- BiSnPt6 [Cmcm]: r²SCAN compression modulus 183 GPa
- CaNa12O7 [R-3]: HSE06 calculated E_g (direct) 3.06 eV
- InGeAsO6 [P312]: r²SCAN+rVV10 shear modulus G 102 GPa, Young modulus 261 GPa
- CoNi2Ga3Ge [R-3m]: r²SCAN compression modulus 141 GPa
- Al13Fe3 [R3c]: r²SCAN rms Fermi velocity 2.17 10⁵ m/s, ħω_p,a 1.67 eV, plasma energy along the b direction 1.67 eV, Drude plasma frequency for E ∥ c 2.40 eV
- WTaAgO6 [R3]: HSE06 total magnetic moment per atom 0.00 μB/atom
- beta-TaLi3O4 [C2/c], neutral Ta vacancy: r²SCAN change in total cell magnetization due to one vacancy 1 μB
- Ni3Fe [C2/m]: r²SCAN shear modulus G 100 GPa, Young modulus 259 GPa
- Ta2Ni4O9 [P-3c1]: r²SCAN+U largest local moment 1.70 μB, saturation magnetization 0.00 T, min(E_non-FM) − E_FM -7 meV per magnetic atom
- In10Nb3Hf [Amm2], slab: large: r²SCAN (remark: −2.16 eV on another face) nitrogen adsorption energy calculated with the r²SCAN functional -1.19 eV
- Na3Zn4InF12 [Im-3]: r²SCAN+rVV10 atomic volume 12.1 A^3/atom
- Re2O7 [P21/c]: r²SCAN atomic volume 15.3 A^3/atom [measured: Re2O7 (P212121): volume 14.38 Å³/atom (diffraction)]
- BaSrGeO4 [P212121]: PBEsol hydrogenic donor ionization energy E_D 25.38 meV, effective donor Bohr radius a_D 15.5 Å, total (electronic + ionic) dielectric constant ε_0 for screening of a point charge 18.2
- Al2FeB2 [P4/mbm]: r²SCAN (remark: the magnetic order is undecided) total magnetic moment per atom 0.00 μB/atom
- Ni3ZnGaAl [P3m1]: r²SCAN compression modulus 174 GPa
- Ti5Ge4 [Pnma]: RPBE (remark: −2.37 eV on another face) E_ads(N) from RPBE -1.40 eV
- RbGaPo2 [C2/c]: HSE06 calculated E_g (direct) 1.18 eV, calculated band-gap energy (incl. SOC) 0.52 eV
- TaScSr2Si2O10 [P-1]: HSE06 calculated E_g (direct) 5.56 eV, mass per unit volume 4.93 g/cc, E_hull (compound itself excluded from the hull) 11 meV per atom
- calcite-type FeBO3: r²SCAN atomic volume 8.9 A^3/atom [measured: volume 8.95 Å³/atom (diffraction)]
- ZnMg2Rb3As3 [Cmme]: HSE06+D3 calculated E_g (direct) 1.90 eV, calculated band-gap energy (incl. SOC) 1.70 eV, mass per unit volume 4.26 g/cc, E_hull (compound itself excluded from the hull) -3 meV per atom
- Al3Dy5O12 [Ia-3d]: r²SCAN formation energy from the elements -3.68 eV per atom
- Hf8Sc7NdN16 [R-3m], compare: mixture: RPBE against the same mixture relaxed again energy above the competing-phase mixture (RPBE) 27 meV per atom
- Ga2S3 [R-3m]: r²SCAN+rVV10 atomic volume 18.9 A^3/atom [measured: Ga2S3 (Cc): volume 21.34 Å³/atom (294 K, diffraction)]
- B20 CoSi, isolated Sb impurity: r²SCAN enthalpy of solution of Sb 2.02 eV, solution enthalpy ΔH_sol of Sb at the solid solubility limit 2.21 eV, relaxation volume of the Sb solute 9.7 Å^3, heat of solution at saturation minus that from the element 0.19 eV
- Sr16AcBi7Sc7PaO48 [P1]: HSE06 calculated band gap E_g 3.28 eV
- LiMgCd4Zn5InS12 [P2/m], (001) surface, against: water: DD-RSH-CAM, as a correction to r²SCAN+rVV10 ionization energy (IE) calculated with the DD-RSH-CAM hybrid functional 7.84 eV, DD-RSH-CAM electron affinity 4.47 eV
- AlZnLa3SeS6 [P21]: G0W0 from r²SCAN calculated E_g^G₀W₀ 3.63 eV
- Pt2Gd4N [Fd-3m]: r²SCAN atomic volume 21.1 A^3/atom
- Pt2BP7F24 [R3m], (10-11) surface: r²SCAN+rVV10 surface energy γ 0.11 J/m^2
- (11-21)-oriented ZrCa26C27Se9 surface [P-6m2]: r²SCAN (remark: may be polar) surface energy γ 0.94 J/m^2
- GeSi9 [I-4]: HSE06+D3 total magnetic moment per atom 0.00 μB/atom
- (101)-oriented Zn2BPN4 surface [I-4]: r²SCAN (remark: may be polar) surface energy γ 2.06 J/m^2